DFT results

r2SCAN+rVV10 gives Ge3Te4 (R-3m) an a of 4.000 Å, a c-axis length of 41.59 Å, a D_calc of 6.295 g/cc, an avg. NN distance rNN of 2.820 Å, a shortest Ge–X distance (X in the first shell) of 2.773 Å and a longest Ge–neighbour distance in the first coordination sphere of 3.075 Å.

hybrid DFT (HSE06) gives Ba1 F6 Na1 V1 (P312, No. 149) (-1% equibiaxial strain in (0001)) an a of 5.582 Å, a c-axis length of 5.484 Å, a D_calc of 3.650 g/cc, an avg. NN distance rNN of 2.057 Å, a shortest F–X distance (X in the first shell) of 1.948 Å and a longest F–neighbour distance in the first coordination sphere of 1.948 Å.

DFT (r2SCAN) predicts that Rh3 Si2 Y1 (P6/mmm, No. 191) has an a of 5.507 Å, a c-axis length of 3.625 Å, a D_calc of 7.915 g/cc and an avg. NN distance rNN of 2.539 Å.

DFT (r2SCAN) gives FeB4 (Pnnm) (-3% biaxial strain in the (001) plane) an a of 4.379 Å, a cell length b of 5.096 Å, a c-axis length of 3.056 Å, a D_calc of 4.825 g/cc, an avg. NN distance rNN of 1.715 Å and a shortest B–X distance (X in the first shell) of 1.657 Å. In experiments on FeB4 (orthorhombic Pnnm), a = 4.579, b = 5.298, c = 2.999 Å (single crystal X-ray diffraction, on the paper's own axes).

hybrid DFT (HSE06) predicts that Ag1 Na2 S6 Tl3 (C2/m, No. 12) (+0.75% equibiaxial strain in (001)) has an a of 6.863 Å, a cell length b of 11.66 Å, a c-axis length of 6.937 Å, a D_calc of 6.053 g/cc, an avg. NN distance rNN of 2.696 Å and a shortest Na–X distance (X in the first shell) of 2.841 Å.

DFT (r2SCAN) predicts that N1 V2 Zr1 (Cmmm, No. 65) (at 15 GPa) has an a of 4.483 Å, a cell length b of 7.873 Å, a c-axis length of 2.827 Å, a D_calc of 6.894 g/cc, an avg. NN distance rNN of 2.038 Å and a shortest Zr–X distance (X in the first shell) of 2.242 Å.

r2SCAN+rVV10 predicts that CrMo2O8 (P-3m1) has an a of 5.570 Å, a c-axis length of 5.784 Å, a D_calc of 3.974 g/cc and an avg. NN distance rNN of 1.767 Å.

DFT (PBEsol) predicts that Co1 Pd1 Pt2 (P4/mmm, No. 123) has an a of 2.700 Å, a c-axis length of 7.599 Å, a D_calc of 16.65 g/cc and an avg. NN distance rNN of 2.622 Å.

DFT (r2SCAN) predicts that SnGeSe2 (P-1) has an a of 4.109 Å, a cell length b of 7.102 Å, a c-axis length of 7.237 Å, a D_calc of 5.837 g/cc and an avg. NN distance rNN of 2.800 Å.

DFT (PBEsol) gives F3 In1 (R-3c, No. 167) (remark: doubtful) an a of 5.406 Å and a c-axis length of 14.44 Å. As measured, it has a = 5.41, c = 14.377 Å (diffraction).

DFT (r2SCAN) predicts that CaFeC (P4/nmm) has an a of 3.451 Å, a c-axis length of 8.089 Å, a D_calc of 3.722 g/cc and an avg. NN distance rNN of 2.238 Å.

hybrid DFT (HSE06) predicts that La1 O3 Y1 (P-6m2, No. 187) (+1.6% equibiaxial strain in (0001)) has an a of 6.234 Å, a c-axis length of 3.123 Å, a D_calc of 4.357 g/cc, an avg. NN distance rNN of 2.347 Å, a shortest Y–X distance (X in the first shell) of 2.322 Å and a longest Y–neighbour distance in the first coordination sphere of 2.322 Å.

hybrid DFT (HSE06) gives Co1 Ir1 Si2 V2 (P-4m2, No. 115) (+2% uniaxial deformation along [110]) an a of 3.921 Å, a c-axis length of 11.08 Å, a D_calc of 7.981 g/cc, an avg. NN distance rNN of 2.382 Å, a shortest Co–X distance (X in the first shell) of 2.344 Å and a longest Co–neighbour distance in the first coordination sphere of 2.364 Å.

DFT (PBEsol) gives Sc3Zr3MnSb2 (P-62m) (at 3 GPa) an a of 7.655 Å, a c-axis length of 3.621 Å, a D_calc of 6.390 g/cc, an avg. NN distance rNN of 2.794 Å, a shortest Mn–X distance (X in the first shell) of 2.575 Å and a longest Mn–neighbour distance in the first coordination sphere of 2.575 Å.

DFT (r2SCAN) gives Al4 Ir1 Lu2 Ni1 (Amm2, No. 38) (-1.5% equibiaxial strain in (010)) an a of 6.833 Å, a cell length b of 4.125 Å, a c-axis length of 9.774 Å, a D_calc of 8.544 g/cc, an avg. NN distance rNN of 2.538 Å and a shortest Ni–X distance (X in the first shell) of 2.434 Å.

DFT (PBEsol) predicts that ordered Mg0.25Cd0.25Zn0.5O (Pm, No. 6) (+1% equibiaxial strain in (010)) has an a of 5.385 Å, a cell length b of 3.278 Å, a c-axis length of 5.878 Å, a D_calc of 5.306 g/cc, an avg. NN distance rNN of 1.994 Å and a shortest Mg–X distance (X in the first shell) of 1.934 Å.

HSE06+D3 predicts that S1 Se1 Si1 (P2_1/c, No. 14) (+2% uniaxial deformation along [001]) has an a of 6.878 Å, a cell length b of 7.720 Å, a c-axis length of 6.306 Å, a D_calc of 2.913 g/cc, an avg. NN distance rNN of 2.176 Å and a shortest S–X distance (X in the first shell) of 2.130 Å. Experimentally, unstrained S1 Se1 Si1 (phase not stated) has a density of 2.63 g/cm³ (orthorhombic, shock-synthesised).

DFT (r2SCAN) predicts that Mg3NbIr4 (P4/mmm) has an a of 4.399 Å, a c-axis length of 6.210 Å, a D_calc of 12.91 g/cc and an avg. NN distance rNN of 2.687 Å.

r2SCAN+D3(BJ) gives CO2 (Pbcn) (remark: doubtful) an a of 4.792 Å and a cell length b of 6.261 Å.

r2SCAN+D3(BJ) gives C3H5N5 (P2_1/c, No. 14) (at 2 GPa) an a of 6.817 Å, a cell length b of 6.649 Å, a c-axis length of 9.410 Å, a D_calc of 1.807 g/cc, an avg. NN distance rNN of 1.165 Å and a shortest H–X distance (X in the first shell) of 1.026 Å.

DFT (r2SCAN) gives Ag1 Ni2 Sn1 (Ama2, No. 40) (at 2 GPa) an a of 4.391 Å, a cell length b of 9.676 Å, a c-axis length of 5.397 Å, a D_calc of 9.963 g/cc, an avg. NN distance rNN of 2.590 Å and a shortest Sn–X distance (X in the first shell) of 2.585 Å.

DFT (r2SCAN) predicts that Ge2 In1 Te3 (Immm, No. 71) (+1.5% equibiaxial strain in (001)) has an a of 4.352 Å, a cell length b of 6.097 Å, a c-axis length of 12.82 Å, a D_calc of 6.276 g/cc, an avg. NN distance rNN of 3.006 Å and a shortest Ge–X distance (X in the first shell) of 2.984 Å.

DFT (PBEsol) predicts that Ir3 Mn1 Nb2 (Cmmm, No. 65) (spin spiral, turn angle 120°) has an a of 3.863 Å, a cell length b of 11.79 Å, a c-axis length of 3.821 Å, a D_calc of 15.60 g/cc and an avg. NN distance rNN of 2.665 Å.

r2SCAN+rVV10 gives Co1 Se5 Ta1 (Cmcm, No. 63) (+0.75% uniaxial deformation along [100]) an a of 3.410 Å, a cell length b of 12.24 Å, a c-axis length of 13.99 Å, a D_calc of 7.218 g/cc, an avg. NN distance rNN of 2.420 Å and a shortest Se–X distance (X in the first shell) of 2.345 Å.